{"formula": "ordered In0.5Al0.5Sb", "sg": "R3m", "case": "Pb substitutional on Al (Pb_Al), 1 in 7", "xc": "DFT-LDA", "a-axis length [angstrom]": 4.494, "lattice constant c [angstrom]": 21.89, "⟨d⟩ from the doped site to its 4 NNs [angstrom]": 2.950, "change in cell volume per atom [%]": 2.478}
{"formula": "Zr2Ir", "sg": "I4/mcm", "case": "(101) surface, 10.6 Å film", "xc": "optB88-vdW", "surface energy γ [J m⁻²]": 2.0}
{"formula": "ordered Hf0.4Ti0.6N", "sg": "R-3m", "xc": "r2SCAN+rVV10", "density of states N(E) averaged over approximately EF ± 0.4 eV [states/eV per atom]": 0.381}
{"formula": "ordered W0.5Mo0.5O3", "sg": "Amm2", "case": "ultrathin sheet, 1 layer", "xc": "rev-vdW-DF2", "remark": "doubtful", "E_vac − E_CBM [eV]": 8.2}
{"formula": "ordered In0.375Ga0.125Al0.5P0.75As0.25", "sg": "Cm", "xc": "PET-OMAD-S (machine-learned potential)", "atomic volume [Å^3/atom]": 23}
{"formula": "Ga2AlAs3", "sg": "I-4m2", "case": "(100) surface, 6.1 Å film", "xc": "DFT-LDA", "E_vac − E_CBM [eV]": 5.0}
{"formula": "AlB2-type hafnium diboride(11-20) surface", "sg": "P6/mmm", "case": "4.7 Å film", "xc": "DFT-LDA", "density of states N(E) averaged over approximately EF ± 0.2 eV [states/eV per atom]": 0.390}
{"formula": "In2CO", "sg": "P3m1", "xc": "DFT (PBE)", "density of states N(E) averaged over approximately EF ± 0.2 eV [states/eV per atom]": 0.200}
{"formula": "ordered Hf0.5Zr0.5C", "sg": "P4/mmm", "xc": "revPBE", "remark": "doubtful: it includes the strain energy of another functional's geometry", "ΔHf [eV/atom]": -0.9}
{"formula": "3C-silicon carbide(110) surface", "sg": "F-43m", "case": "4.6 Å film, hydrogen-capped", "xc": "HSE06@PBE", "E_vac − E_CBM [eV]": 2.1}
{"formula": "PdAu(11-20) surface", "sg": "P-6m2", "case": "8.4 Å film", "xc": "DFT (PBEsol)", "electron work function [eV]": 5.2}
{"formula": "PdSe (palladium(II) selenide)", "sg": "P6_3/mmc", "case": "(11-20)-oriented surface, 5.7 Å film", "xc": "DFT (r2SCAN)", "surface energy γ [J m⁻²]": 0.6}
{"formula": "B32 LiCd(111) surface", "case": "7.8 Å film", "xc": "WC", "density of states N(E) averaged over approximately EF ± 0.2 eV [states/eV per atom]": 0.373}
{"formula": "HfZrN2", "sg": "P-6m2", "case": "Sc substituting for Zr, 1 in 9", "xc": "DFT (r2SCAN)", "a-axis length [angstrom]": 3.157, "lattice constant c [angstrom]": 5.446, "⟨d⟩ from the doped site to its 6 NNs [angstrom]": 2.294, "change in cell volume per atom [%]": -0.281}
{"formula": "hexagonal GeSb2Te4", "sg": "R-3m", "case": "(10-11) surface, 3.7 Å film", "xc": "DFT (r2SCAN)", "remark": "doubtful", "density of states N(E) averaged over approximately EF ± 0.2 eV [states/eV per atom]": 0.465}
{"formula": "Hf8C5", "sg": "R-3m", "xc": "revTPSS", "remark": "doubtful: it includes the strain energy of another functional's geometry", "ΔHf [eV/atom]": -0.9}
{"formula": "bcc vanadium(110) surface", "case": "10.5 Å film", "xc": "EAM (force field)", "surface energy γ [J m⁻²]": 2.1, "experiment": "V (bcc, Im-3m): mean surface energy = 2.5 J/m²"}
{"formula": "SiGe5C6(10-10) surface", "sg": "P31m", "case": "14.3 Å film", "xc": "DFT-LDA", "ionization potential [eV]": 4.7}
{"formula": "ordered In0.5Ga0.5S", "sg": "R3m", "case": "ultrathin sheet, 1 layer", "xc": "DFT-LDA", "orientationally averaged effective hole mass (harmonic average) [m_e]": 3.148}
{"formula": "AgI (silver iodide)", "sg": "I-4m2", "case": "under +3% of biaxial strain in the (001) plane", "xc": "DFT (PBE)", "a-axis length [angstrom]": 4.827, "lattice constant c [angstrom]": 6.314}
{"formula": "ordered Mg0.5Zn0.5O(100) surface", "sg": "Cmmm", "case": "3.9 Å film", "xc": "DFT (PBEsol)", "electron work function [eV]": 5.5}
{"formula": "CoNiB", "sg": "Ima2", "xc": "DFT (PBEsol)", "density of states N(E) averaged over approximately EF ± 0.2 eV [states/eV per atom]": 1.051, "maximum spin magnetic moment on a single atom [μ_B]": 0.280}
{"formula": "portlandite (CaH2O2)", "case": "ultrathin sheet, 2 layers", "xc": "HSE06@PBE", "theoretical bandgap energy [eV]": 5.3}
{"formula": "ZrSn2S6", "sg": "C2/m", "case": "ultrathin sheet, 1 layer", "xc": "DFT-LDA", "orientationally averaged effective hole mass (harmonic average) [m_e]": 0.313}
{"formula": "Sc2InN3", "sg": "I4/mmm", "case": "Si substituting for N (next to 4 In and 2 Sc), 1 in 15", "xc": "SevenNet-0 (machine-learned potential)", "substitution energy E_sub [eV]": 5.2}
{"formula": "CaHF (calcium hydride fluoride)", "sg": "F-43m", "case": "(110)-oriented surface, 5.7 Å film", "xc": "PBE+D3(BJ)", "E_vac − E_CBM [eV]": 0.7}
{"formula": "WS2 (tungsten disulfide)", "sg": "P6_3/mmc", "case": "ultrathin sheet, 1 layer", "xc": "DFT (PBE)", "E_vac − E_CBM [eV]": 3.6, "experiment": "WS2 (R3m): electron affinity = 3.62 eV (film, 1 layer, inverse photoemission with UPS)"}
{"formula": "ordered Hf0.6Zr0.4N(100) surface", "sg": "C2/m", "case": "4.7 Å film", "xc": "DFT (PBE)", "density of states N(E) averaged over approximately EF ± 0.2 eV [states/eV per atom]": 0.320}
{"formula": "YGaO3(001) surface", "sg": "C2/m", "case": "6.0 Å film", "xc": "HSE06@PBE", "theoretical bandgap energy [eV]": 3.8}
{"formula": "In2SbI", "sg": "P6_3mc", "xc": "PBE+D3(BJ)", "ΔHf [eV/atom]": -0.1}
{"formula": "ordered Si0.5Ge0.5O2", "sg": "P6_3", "xc": "AM05", "orientationally averaged effective hole mass (harmonic average) [m_e]": 2.158}
{"formula": "Ti3MoN2(010) surface", "sg": "Imm2", "case": "4.1 Å film", "xc": "DFT (r2SCAN)", "surface energy γ [J m⁻²]": 1.9}